First-principles data

Compound; Space group; Theory; Result; expt.
cubic ThGeO4; P-43m, #215; r²SCAN, of the electrons alone, at long wavelengths; "refractive index n 1.913; refractive index anisotropy (Δn) 0.000"; ThGeO4 (I41/amd): refractive index 1.954 (at 589 nm, along c, polarizing microscope)
monoclinic K2Hg3Sn2F12; C2/m, #12; r²SCAN+rVV10; "density 6.16 g/cm³; cohesive energy (E_coh) 3.60 eV atom⁻¹"; -